Simulation summary

Crystal; Symmetry; System; observed; Method; Volume [Å^3/atom]
tetragonal gallium aluminum arsenide (Ga2Al3As5); #119; +1.6% biaxial strain in the (001) plane; -; r2SCAN+D3(BJ); 22.9
rhombohedral MgCdGe2O6; #146; -; -; DFT-PBE; 10.9
monoclinic Ga3In3As2Sb4; #8; -; -; PET-OMAD-S (machine-learned potential); 29.4
rhombohedral Li8GeO6; #148; -; Li8GeO6 (P63cm): volume = 9.37 Å³/atom (diffraction); SevenNet-l3i5 (machine-learned potential); 8.4